At the DFT (PBEsol) level, cubic Laves phase ZrMo₂ (at 10 GPa) shows an average volume per atom of 17.0 Å³/atom. In experiments on ZrMo2 (Fd-3m) at ambient pressure, the volume is 18.20 Å³/atom (diffraction).